Computed values

orthorhombic NiSBr (space group Pmmn) was studied in r2SCAN+rVV10, where its magnetic moment equals 0.00 μB per atom.
Within r2SCAN, monoclinic Hg2CdS3 (space group C2) is found to have a density of 6.91 g/cm³ and a cohesive energy of 2.21 eV/atom.
tetragonal K2CrF4 (space group I4/mmm) was studied in r2SCAN, where its magnetic moment equals 0.57 μB per atom.
Tl3SbTe3 (space group R3m) was studied in r2SCAN+rVV10, where its volume equals 35.4 Å³ per atom.
LiF was studied in PBE, where its magnetic moment equals 0.00 μB per atom.
Within r2SCAN, YVO3 (space group Pnma) is found to have a density of 5.56 g/cm³, an energy above competing phases of -42 meV/atom and a cohesive energy of 6.77 eV/atom.
hexagonal FeCo3 (space group P63/mmc) was studied in r2SCAN, where its density equals 8.75 g/cm³, its energy above competing phases equals 169 meV/atom, its cohesive energy equals 4.65 eV/atom and its states at Fermi level equals 1.16 per eV per atom.
Within HSE06, tetragonal BaPb2F6 (space group P4mm) is found to have a theoretical least direct gap of 4.94 eV.
hexagonal RbNiCl3 (space group P63/mmc) was studied in r2SCAN+U+rVV10, where its theoretical least direct gap equals 3.35 eV.
Within HSE06, orthorhombic LiMnVO4 (space group Cmcm) is found to have a band gap by HSE06 of 3.53 eV.
rhombohedral EuCdO2 (space group R-3m) was studied in r2SCAN, where its density equals 8.28 g/cm³, its energy above competing phases equals 159 meV/atom, its cohesive energy equals 4.35 eV/atom and its states at Fermi level equals 0.64 per eV per atom.
orthorhombic Gd2Pt2Zn (space group Cmmm) was studied in r2SCAN, where its bulk modulus equals 82 GPa.
Within derived from G₀W₀@HSE06, monoclinic La(SeO4)Br (space group Pc) (start: HSE06) is found to have a widening of HSE06's gap by G0W0 of 1.67 eV.
tetragonal EuBiThO5 (space group P4/nmm) was studied in the free ion's multiplets, where its free f ion's effective moment at 300 K equals 3.1 μB.
Within PBEsol+DMFT at 600 K with a fixed double counting, paramagnetic, V3PS3 (space group P63/m) (double counting: fixed, kelvin: 600) is found to have a paramagnet's gap by DMFT of 0.0 eV, a mass enhancement by DMFT of 1.6, an electronic heat capacity coefficient γ by DMFT, per formula unit of 27.3 mJ/(mol K²), a paramagnet's largest lasting local moment along one axis by DMFT of 0.5 μB and a largest instantaneous local moment along one axis by DMFT of 1.93 μB.
Within r2SCAN+rVV10, orthorhombic Sr2CdAs2 (space group Cmc21) is found to have a theoretical band gap of 0.98 eV.
rhombohedral NaTaWO6 (space group R3) was studied in r2SCAN, where its magnetic moment equals 0.00 μB per atom.
hexagonal TmAlCO (space group P63mc) was studied in r2SCAN, where its formation energy equals -1.93 eV per atom.
Within r2SCAN, Th7Al3 (space group P63mc) (no spin) is found to have a theoretical band gap of 0.00 eV.
YRh2Ge2 (space group I4/mmm) was studied in PBE, where its volume equals 17.8 Å³ per atom. In the lab, it shows a volume of 17.18 Å³/atom (diffraction).
tetragonal KIrIn5 (space group P4/mmm) was studied in r2SCAN, where its density equals 7.74 g/cm³, its energy above competing phases equals 120 meV/atom, its cohesive energy equals 3.03 eV/atom and its states at Fermi level equals 0.42 per eV per atom.
Within r2SCAN+rVV10, triclinic In(OH)3 (space group P1) is found to have a magnetic moment of 0.00 μB per atom.
Within r2SCAN, tetragonal MnCo2Zn2 (space group P41212) is found to have a magnetic moment of 1.41 μB per atom.
Within PBE, monoclinic NaB2F7 (space group C2) is found to have a density of 2.03 g/cm³, an energy above competing phases of 1 meV/atom and a cohesive energy of 5.07 eV/atom.